Calculations on SnPb$_3$Te$_4$ (P4/mmm) with r2SCAN+rVV10 yield a modulus of rigidity of 28 GPa and a tensile modulus of 70 GPa. With r2SCAN, we obtain for BaC2 (R-3m) a modulus of rigidity of 24 GPa and a tensile modulus of 62 GPa. Calculations on Be$_2$MgLi$_3$P$_3$ (I4mm) with r2SCAN yield a modulus of rigidity of 52 GPa and a tensile modulus of 124 GPa. Calculations on AuKTe (P6$_3$/mmc) with r2SCAN+rVV10 yield a modulus of rigidity of 18 GPa and a tensile modulus of 47 GPa. With r2SCAN, we obtain for FeWSi (Ama2) a modulus of rigidity of 154 GPa and a tensile modulus of 390 GPa. Calculations on MoCo$_3$N$_4$ (P$\bar{4}$3m) with r2SCAN yield a modulus of rigidity of 52 GPa and a tensile modulus of 139 GPa. Calculations on NiCdMg$_3$Ca$_2$S$_7$ (Pc) with r2SCAN yield a modulus of rigidity of 20 GPa and a tensile modulus of 53 GPa. Calculations on Mg17Mn3V5O25 (Cm) with r2SCAN+U yield a modulus of rigidity of 118 GPa and a tensile modulus of 287 GPa. Calculations on Mn$_3$YO$_5$ (P6$_3$/mmc) with r2SCAN yield a modulus of rigidity of 46 GPa and a tensile modulus of 125 GPa. Calculations on Ni$_2$La$_3$SrO$_8$ (Amm2) with r2SCAN+U yield a modulus of rigidity of 81 GPa and a tensile modulus of 206 GPa. With r2SCAN, we obtain for MgSc2S4 (C2/m) a modulus of rigidity of 37 GPa and a tensile modulus of 94 GPa. Calculations on Cr$_3$CaRbCs$_3$Br$_6$Cl$_6$ (R$\bar{3}$) with r2SCAN+rVV10 yield a modulus of rigidity of 19 GPa and a tensile modulus of 47 GPa. With r2SCAN, we obtain for HfTa2Co9 (P-3m1) a modulus of rigidity of 69 GPa and a tensile modulus of 189 GPa. Calculations on Ga$_4$Co$_3$Mn (I4/mmm) with r2SCAN yield a modulus of rigidity of 63 GPa and a tensile modulus of 163 GPa. With r2SCAN+U, we obtain for PdCu$_3$O$_4$ (Pmmm) a modulus of rigidity of 31 GPa and a tensile modulus of 88 GPa. Calculations on Fe$_4$ZrSc (F$\bar{4}$3m) with r2SCAN yield a modulus of rigidity of 81 GPa and a tensile modulus of 202 GPa. Calculations on TiGeO$_4$ (P2$_1$/c) with r2SCAN yield a modulus of rigidity of 131 GPa and a tensile modulus of 333 GPa. With r2SCAN+U, we obtain for AcCoO3 (Pm-3m) a modulus of rigidity of 98 GPa and a tensile modulus of 249 GPa. With r2SCAN, we obtain for rhenium diboride (ReB$_2$) (R$\bar{3}$m) a modulus of rigidity of 290.7 GPa and a tensile modulus of 682 GPa. When ReB2 (P63/mmc) is measured, the Young's modulus is 642 GPa (polycrystal, 300 K, resonant ultrasound spectroscopy). When ReB2 (hexagonal ReB2 type, P63/mmc) is measured, the shear modulus is 273 GPa (295 K, resonant ultrasound spectroscopy). With r2SCAN+U, we obtain for trivanadium pentoxide (V$_3$O$_5$) (P$\bar{1}$) a modulus of rigidity of 92 GPa and a tensile modulus of 241 GPa. Calculations on AlPtIrMn$_2$Si (P2$_1$/m) with r2SCAN yield a modulus of rigidity of 60 GPa and a tensile modulus of 157 GPa. Calculations on Pd$_6$CoSr$_2$ (Fm$\bar{3}$m) with r2SCAN yield a modulus of rigidity of 13 GPa and a tensile modulus of 38 GPa. With r2SCAN, we obtain for MnVC (Pmn2$_1$) a modulus of rigidity of 103 GPa and a tensile modulus of 253 GPa. With r2SCAN+U, we obtain for CuLuO$_3$ (P$\bar{1}$) a modulus of rigidity of 66.7 GPa and a tensile modulus of 175 GPa. With r2SCAN, we obtain for HfSc$_3$H$_8$ (I4/mmm) a modulus of rigidity of 72 GPa and a tensile modulus of 178 GPa. With r2SCAN+rVV10, we obtain for anhydrous carnotite (VUKO$_6$) a modulus of rigidity of 22 GPa and a tensile modulus of 55 GPa. Calculations on Ni$_4$Fe$_3$NaSb$_4$ (P$\bar{4}$3m) with r2SCAN yield a modulus of rigidity of 50 GPa and a tensile modulus of 129 GPa. Calculations on FePS3 (C2/m) with r2SCAN+rVV10 yield a modulus of rigidity of 22 GPa and a tensile modulus of 54 GPa. Calculations on cubic double perovskite barium yttrium niobate with r2SCAN yield a modulus of rigidity of 85 GPa and a tensile modulus of 214 GPa. Measurements on it find a Young's modulus of 217 GPa (nanoindentation). With r2SCAN, we obtain for MnMo$_3$ (Fm$\bar{3}$m) a modulus of rigidity of 87 GPa and a tensile modulus of 229 GPa. Calculations on Co2Pd3Ge3 (P63/mcm) with r2SCAN yield a modulus of rigidity of 43 GPa and a tensile modulus of 119 GPa. With r2SCAN, we obtain for PdGeTeO$_6$ (P312) a modulus of rigidity of 73 GPa and a tensile modulus of 190 GPa.